According to HSE06 hybrid DFT, monoclinic C4H7BrINTe2 (space group No. 9) (under an applied pressure of 9 GPa) has a calculated smallest direct gap of 2.156 eV and a hole mass (harmonic mean over directions) of 1.427 m_e.

According to HSE12, orthorhombic Cs3LiPd2H4 (space group No. 38) has a calculated smallest direct gap of 1.467 eV.

According to HSE06+D3(BJ), monoclinic LiH2I (space group No. 11) ((001) biaxial strain, ε = +0.75%) has a calculated smallest direct gap of 5.841 eV.

According to DFT-LDA, monoclinic K2PbCd2Te4 (space group No. 12) has a calculated smallest direct gap of 1.344 eV.

At the HSE06 hybrid DFT level, K2PbTa2O7 (space group I4/mmm) shows a calculated smallest direct gap of 4.324 eV and a hole mass (harmonic mean over directions) of 0.882 m_e.

According to sX-LDA, trigonal Cd3Be5S4Se4 (space group No. 156) (under an applied pressure of 12 GPa) has a calculated smallest direct gap of 1.054 eV.

At the DD-r2SCANH level, Ta2O5 (space group C2/m) (+1.6% uniaxial strain along [001]) shows a calculated smallest direct gap of 6.167 eV. In experiments on unstrained Ta2O5 (Amm2), the band gap is 4.0 eV (powder, diffuse reflectance).

According to DD-r2SCANH, monoclinic C2H6Zn (space group No. 14) has a calculated smallest direct gap of 7.109 eV.

At the HSE06+D3(BJ) level, monoclinic HfSn2PtSe8 (space group No. 10) shows a calculated smallest direct gap of 0.991 eV.

According to HSE06 hybrid DFT, rhombohedral La2SeH4 (space group No. 166) has a calculated smallest direct gap of 2.918 eV.

At the HSE06 hybrid DFT level, triclinic Si6CSn4Ge (space group No. 1) (under an applied pressure of 4 GPa) shows a calculated smallest direct gap of 0.393 eV.

At the HSE06 hybrid DFT level, hexagonal Ca2Cu2PAs (space group No. 187) shows a calculated smallest direct gap of 1.334 eV.

According to DFT (PBEsol), orthorhombic GaAl5SbAs5 (space group No. 25) (shear strain of +4.5% between the [100] and [010] directions) has a calculated smallest direct gap of 0.861 eV.

According to DD-RSH-CAM, C10H6N2O4 (space group P-1) (at 1.5 GPa) has a calculated smallest direct gap of 3.893 eV.

At the rVV10 level, monoclinic C2H4N4 (space group No. 14) (under an applied pressure of 0.5 GPa) shows a calculated smallest direct gap of 4.545 eV.

According to HSE06+D3(BJ), triclinic C20H17N3O3 (space group No. 1) has a calculated smallest direct gap of 4.119 eV.

At the GW (G0W0@PBE) level, tetragonal BaCu2S2 shows a calculated smallest direct gap of 0.911 eV. Measurements on BaCu2S2 (α, Pnma) find a band gap of 2.3 eV.

According to DD-PBE0, Cs2Li4WO6 (space group P-3m1) has a calculated smallest direct gap of 5.530 eV.

At the GW (G0W0@r2SCAN) level, tetragonal MgNa2SnS4 (space group No. 111) shows a calculated smallest direct gap of 3.643 eV.

At the HSE06+D3 level, C8H8OSe2 (space group P-1) shows a calculated smallest direct gap of 2.690 eV.

At the DD-RSH-CAM level, thortveitite-type indium pyrosilicate shows a calculated smallest direct gap of 6.638 eV.

According to sX-LDA, GeTiO3 (space group P4mm) (on the lattice of GeZrO3) has a calculated smallest direct gap of 3.852 eV and a median energy of the optical transitions of 7.266 eV.

According to HSE06 hybrid DFT, trigonal SrMg2Te3 (space group No. 164) has a calculated smallest direct gap of 2.377 eV and a median energy of the optical transitions of 5.200 eV.

At the DFT (PBEsol) level, LaAgF4 (space group P4/mmm) shows a calculated smallest direct gap of 2.650 eV.

At the DD-r2SCANH level, BaP2O4H4 (space group Ccce) (+1% uniaxial strain along [001]) shows a calculated smallest direct gap of 8.509 eV.

According to HSE06@PBE, orthorhombic TlPbI3 (thallium lead triiodide) (space group No. 63) ((001) biaxial strain, ε = +1.2%) has a calculated smallest direct gap of 2.749 eV. In the lab, unstrained TlPbI3 (Cmcm) shows a band gap of 2.3 eV.

According to HSE06 hybrid DFT, HgCd2SSe2 (space group Imm2) has a calculated smallest direct gap of 1.030 eV, a shear modulus (Hill average) of 17.00 GPa, a Young's modulus (Hill average) of 46.07 GPa, a Poisson's ratio (Hill average) of 0.355, a longitudinal speed of sound in a polycrystal of 3.526 km/s and a transverse speed of sound in a polycrystal of 1.670 km/s.

According to PBE0, Rb2CdGe (space group Cmcm) has a calculated smallest direct gap of 1.366 eV.

At the HSE06+D3(BJ) level, ZrTi2Se6 (space group P-31m) (remark: doubtful) shows a calculated smallest direct gap of 0.993 eV.

At the GLLB-SC level, tetragonal CaZnSiGeN4 (space group No. 82) ((001)-plane biaxial strain: +2%, cell clamped out of plane) shows a calculated smallest direct gap of 3.665 eV.

At the HSE06 hybrid DFT level, ZnGaAsS (space group R3m) (+1.6% biaxial strain in the (0001) plane, other dimensions held) shows a calculated smallest direct gap of 1.706 eV, an energy relative to the unstrained cell of 5.960 meV/atom and a mean in-plane stress, positive in tension of 2.664 GPa.

At the HSE06 hybrid DFT level, famatinite Cu3SbS4 (space group No. 121) (remark: doubtful) shows a calculated smallest direct gap of 0.471 eV. As measured, it has a band gap of 0.74 eV (famatinite, 298 K).